First-principles data

Sr2NCl (R-3m) by PBE+D4 → enthalpy of formation -1.54 eV/atom
alpha-tin(II) sulfide by GW (G0W0@PBE) → calculated VBM–CBM gap 1.04 eV; vs observed: band gap = 1.16 eV (orthorhombic (GeS-type, Pnma), single crystal, 20 K, x-polarised optical absorption)
C54 TiGe2 (Fddd) by DFT-r2SCAN → d_max from Ge to its first coordination shell 2.911 Å
Al2PAs (R3m), +1.5% uniaxial strain along [11-20] by DFT-PBE → unit cell dimension a 3.972 Å, c-axis length 19.41 Å, density ρ 2.973 g/cm^3, avg. NN distance r_NN 2.410 Å, minimum distance from P to its nearest neighbors 2.387 Å, d_max from P to its first coordination shell 2.427 Å
In2TeSe, sheet by DFT-HSE06 → calculated VBM–CBM gap 1.87 eV
NaAgO (I4/mmm), started as I4/mmm by DFT-r2SCAN → V/N 17.0 Å³ per atom; vs observed: volume = 17.43 Å³/atom (diffraction)
hexagonal NiIrCo6 (P-6m2, #187) by DFT-PBEsol → V/N 10.9 Å³ per atom
Nb4CN3 (Pm-3m) by PET-OMat-S (machine-learned potential) → enthalpy of formation -0.82 eV/atom
antifluorite Mg2Sn (Fm-3m) by AM05 (remark: doubtful) → electronic density of states near the Fermi level (within about 0.2 eV) 0.073 states/eV per atom
Sb2S3, sheet by DFT-PBE → calculated VBM–CBM gap 0.70 eV
monoclinic SnVS4 (P2/m, #10), on the lattice of VSnSe4 by DFT (LDA) → electronic density of states near the Fermi level (within about 0.4 eV) 0.652 states/eV per atom, maximum local spin moment 0.545 Bohr magnetons
orthorhombic ZrHfSr2O6 (Pmna, #53) by MACE-MPA-0+D3(BJ) (machine-learned potential) → V/N 13.9 Å³ per atom
Mo2S2SeTe (P3m1) by PBE+D3(BJ) → electronic density of states near the Fermi level (within about 0.4 eV) 0.083 states/eV per atom
tetragonal hafnium diselenide (HfSe2) (P4_2/nmc, #137), at 2 GPa by HSE06@PBE → calculated lowest direct bandgap 0.999 eV; vs observed: HfSe2 (1T, P-3m1) at ambient pressure: smallest direct gap = 2.02 eV (reflectivity)
trigonal MoNbN2 (P-3m1, #164) by DFT-r2SCAN → unit cell dimension a 2.888 Å, c-axis length 5.757 Å, density ρ 8.659 g/cm^3, avg. NN distance r_NN 2.194 Å, minimum distance from N to its nearest neighbors 2.186 Å, d_max from N to its first coordination shell 2.220 Å
orthorhombic GaIn2Sb3 (Imm2, #44) by DFT-PBEsol → unit cell dimension a 4.502 Å, unit-cell edge length b 13.51 Å, c-axis length 6.369 Å, density ρ 5.700 g/cm^3, avg. NN distance r_NN 2.704 Å, minimum distance from Sb to its nearest neighbors 2.647 Å
LaPdFeGe2 (F222), -2.4% biaxial strain in the (001) plane by DFT-PBEsol → electronic density of states near the Fermi level (within about 0.4 eV) 0.784 states/eV per atom, maximum local spin moment 2.051 Bohr magnetons, total energy per atom referenced to zero strain 10.38 meV/atom, half-trace of the in-plane stress tensor (compression negative) -3.633 GPa
hexagonal SnGe (P6_3/mmc, #194) by LAK (remark: doubtful: it includes the strain energy of another functional's geometry) → ΔE (vs. I-4m2 phase) 20.55 meV/atom
AgYNF (P3m1) by PBE+D3(BJ) → electronic density of states near the Fermi level (within about 0.2 eV) 0.305 states/eV per atom, mean carrier speed at the Fermi energy 2.483 10⁵ m/s
hexagonal yttrium (Y) (P6_3/mmc, #194), at 6 GPa by DFT-PBEsol → unit cell dimension a 3.437 Å, c-axis length 5.404 Å, density ρ 5.340 g/cm^3, avg. NN distance r_NN 3.352 Å, minimum nearest-neighbour distance for Y 3.352 Å; vs observed: Y (hexagonal, P63/mmc) at ambient pressure: density = 4.5 g/cm³
orthorhombic GeSiO4 (C222_1, #20), +1% biaxial strain in the (010) plane, other dimensions held by MACE-MPA-0 (machine-learned potential) (remark: without LO-TO splitting) → highest phonon wavenumber at q = 0 (without LO–TO splitting) 1067 cm-1
orthorhombic TaZrYLu (Pmm2, #25), -2.25% biaxial strain in the (001) plane by revTPSS → electronic density of states near the Fermi level (within about 0.2 eV) 1.186 states/eV per atom, mean carrier speed at the Fermi energy 2.369 10⁵ m/s
chromium oxybromide (CrOBr), sheet by DFT-PBEsol → ionization energy 5.13 eV
ZrHfSe4, sheet by DFT (LDA) → calculated lowest direct bandgap 0.272 eV
rhombohedral MgGePBi (R3m, #160), +0.8% uniaxial strain along [1-100] by DFT-PBE (remark: doubtful: the k-mesh, or the interpolation on it, may be too coarse) → uniaxial stress σ (positive in tension) 0.637 GPa
monoclinic Zn3S2Se (Cm, #8) by PBE0@PBE → calculated VBM–CBM gap 3.62 eV
antifluorite Mg2Ge (Fm-3m), at 1 GPa by DFT-r2SCAN → direction-averaged hole mass m_h (harmonic mean) 0.207 m₀, T_m 1486 K; vs observed: Mg2Ge (Fm-3m) at ambient pressure: hole mass = 0.31 m_e; Mg2Ge (cubic, Fm-3m) at ambient pressure: melting point = 1117 °C
rhombohedral ScInN2 (R3m, #160) by PET-OMat-S (machine-learned potential) → V/N 15.4 Å³ per atom
orthorhombic Ga2In2As3Sb (Amm2, #38) by DFT (LDA) (remark: doubtful: it includes the strain energy of another functional's geometry) → enthalpy of formation -0.16 eV/atom
tetragonal Ag2FCl (P4/mmm, #123) by DFT-HSE06 → calculated VBM–CBM gap 1.67 eV
trigonal GaIn5As6 (P31m, #157) by HSEsol → calculated lowest direct bandgap 0.370 eV
Sb2Se3 (Pnma), +1.5% uniaxial strain along [010] by PBE+D3(BJ) → direction-averaged hole mass m_h (harmonic mean) 0.397 m₀, total energy per atom referenced to zero strain 1.156 meV/atom, uniaxial stress σ (positive in tension) 0.949 GPa